| compound | symmetry | system | functional | remark | result | expt. |
|---|---|---|---|---|---|---|
| BaLa2HfO6(001) surface | P2_1/c | 8.7 Å thick film | DFT (PBEsol) | - | E_vac − E_CBM 1.14 eV | - |
| RuAg2(111) surface | Fm-3m | 7.2 Å thick film | DFT (PBEsol) | - | DOS at E_F 0.841 states/eV per atom; spin polarisation in the vicinity of the Fermi level -67.71 %; largest local spin magnetic moment μ_spin 1.779 μB | - |
| Pb3SSe2(010) surface | Immm | 6.0 Å thick film | PBE0@PBE | - | calculated lowest direct band-gap energy E_dir 2.684 eV | - |
| beta-cobalt metal(001) surface | - | 6.9 Å thick film | DFT-LDA | doubtful: it includes the strain energy of another functional's geometry | surface formation energy 3.22 J/m² | Co (Fm-3m): mean surface energy 2.282 J/m² (high temperature, near melting point) |
| MgPbO2 | P4mm | - | DFT (r2SCAN) | - | m_h* (harmonic average over directions) 1.253 m₀ | - |
| double perovskite barium yttrium tantalate(110) surface | Fm-3m | 6.0 Å thick film | DFT (PBEsol) | - | calculated VBM–CBM gap 2.31 eV | bulk Ba2YTaO6 (Fm-3m): band gap 4.6 eV (powder, diffuse reflectance) |
| ordered GeAs0.5P0.5 | Cm | 2D sheet, thickness of 2 layers | DFT-LDA | - | calculated lowest direct band-gap energy E_dir 0.935 eV | - |
| Co2NiSi6 | Immm | - | DFT (PBE) | - | E_form -0.46 eV per atom | - |